DFT results

We ran PBE0 on 2H-CuInO2 and found that its calculated smallest direct gap is 3.436 eV. We ran PBE+D3(BJ) on ZrBr3 (P63/mcm) (+2.4% biaxial strain in the (11-20) plane, other dimensions held) and found that its energy relative to the unstrained cell is 5.586 meV/atom and its mean in-plane stress, positive in tension is 1.147 GPa. We ran RPBE on MnFePd3Ni3 (Amm2, #38) and found that its net magnetic moment is 1.22 μB/atom. When RbCd2AsSe (I-4m2, #119) is calculated with r2SCAN meta-GGA, the lattice constant a is 4.721 Å, the lattice constant c is 15.16 Å, the density is 4.563 g/cm³ and the mean distance to the nearest neighbour is 2.755 Å. When Pb5S3Te2 (R-3m, #166) (-1.6% biaxial strain in the (0001) plane) is calculated with DFT (PBEsol), the volume is 28.1 Å³/atom. When MgZn5S6 (R3) is calculated with BLYP, the mean electron effective mass is 0.17 m_e. We ran r2SCAN meta-GGA on TaAl3 (I4/mmm, #139) (on the lattice of VAl3) and found that its density of states within about 0.2 eV of the Fermi level is 0.117 states/eV per atom, its shear modulus (Hill average) is 144.2 GPa, its Young's modulus (Hill average) is 347.0 GPa, its elastic constant C11 is 343.6 GPa, its elastic constant C12 is 146.2 GPa and its elastic constant C13 is 96.81 GPa. When AlTaO4 (P-4m2, #115) is calculated with PET-OMat-S (machine-learned potential), the volume is 10.1 Å³/atom. When AlTaO4 (C2/m) is measured, the volume is 11.73 Å³/atom (diffraction). When AlSc2N3 (C2/m) (C2/m order with 50% unlike pairs) is calculated with PET-MAD-S 1.6 (machine-learned potential), the formation energy is -1.87 eV/atom. We ran SevenNet-l3i5 (machine-learned potential) on SrZrNi4P4 (C2/m) (remark: without LO-TO splitting) and found that its highest zone-center phonon frequency is 412 cm-1. When a 2D sheet of Si3C5 (-0.8% biaxial strain in its plane) is calculated with DFT (PBEsol), the energy relative to the unstrained cell is 2.542 meV/atom and the mean in-plane stress, positive in tension is -2.428 N/m. When Ti2Ru2AsP (P-6, #174) is calculated with DFT-LDA, the density of states within about 0.4 eV of the Fermi level is 0.675 states/eV per atom. When Ag4Ga7Al (Amm2, #38) is calculated with DFT-LDA (remark: doubtful: it includes the strain energy of another functional's geometry), the formation energy is 0.01 eV/atom. We ran TPSS on Zn4S2SeTe (Pmm2, #25) (-3% biaxial strain in the (010) plane) and found that its mean electron effective mass is 0.14 m_e. We ran DFT (PBE) on Ga4PAsSb2 (Cm, #8) (-3% biaxial strain in the (001) plane, other dimensions held) and found that its mean distance to the nearest neighbour is 2.444 Å, its shortest distance from P to its first shell of neighbours is 2.349 Å and its longest distance from P to its first shell of neighbours is 2.413 Å. When Pb2HfTiO6 (P4/mmm, #123) (at 10 GPa) is calculated with DFT (PBEsol), the change in volume is -4.821 %.